Q: What does SevenNet-l3i5 (machine-learned potential) give for monoclinic HfSnO4 in P2/c (under biaxial strain of -3.6% in the (010) plane)?
A: The volume is 13.8 Å³/atom.

Task: estimate the MACE-MPA-0 (machine-learned potential) result for V4Ni4GeSi3 in Pm.
Answer: volume 12.4 Å³/atom

Q: What does r2SCAN meta-GGA give for hexagonal MgMn6Sn6 in P6/mmm (NM calculation)?
A: The volume is 16.2 Å³/atom.

Task: estimate the DFT (PBEsol) result for orthorhombic silver metagermanate in Cmc21.
Answer: volume 14.0 Å³/atom

Task: estimate the DFT (PBEsol) result for lonsdaleite silicon (under biaxial strain of +1.5% in the (0001) plane).
Answer: volume 20.5 Å³/atom
In the lab, unstrained Si (Fd-3m) shows a volume of 20.02 Å³/atom (diffraction).

Q: What does rev-vdW-DF2 give for trigonal Al2Ge2O5 in P-3m1?
A: The volume is 11.2 Å³/atom.

Task: estimate the PET-OMat-S (machine-learned potential) result for monoclinic Pd2Au3Cd2Si3 in P2/m.
Answer: volume 18.0 Å³/atom

Q: What does DFT (PBEsol) give for orthorhombic VTaO2Se2 in Cmmm?
A: The volume is 15.4 Å³/atom.